In2VPO8 (space group Amm2, no. 38) by WC -> calculated bandgap 2.8 eV
Ga2PAs (space group P3m1, no. 156) by GGA-PBEsol -> calculated bandgap 0.8 eV; vs measured: GaP0.5As0.5 (alloy, F-43m): band gap = 2.05 eV
NaYIr5Ag5 (space group Cmm2, no. 35), at a pressure of 3 GPa by GGA-PBE -> calculated bandgap 0.0 eV
B3 magnesium telluride by PW91 -> calculated bandgap 2.4 eV; vs measured: band gap = 3.5 eV (quoted in the Experimental column of Table 1)
calcite-type AlBO3 (space group R-3c) by LDA -> calculated bandgap 5.7 eV
In2AlAs3 (space group P3m1, no. 156) by GGA-PBEsol -> calculated bandgap 0.2 eV
Sr2HfSnO6 (space group I4/m, no. 87) by GGA-PBEsol -> calculated bandgap 4.4 eV
TiS2 (space group P-3m1), +0.75% uniaxial strain along [11-20] by PBE+D3(BJ) -> calculated bandgap 0.0 eV; vs measured: unstrained TiS2 (CdI2 type, P-3m1): band gap = 0.3 eV (single crystal)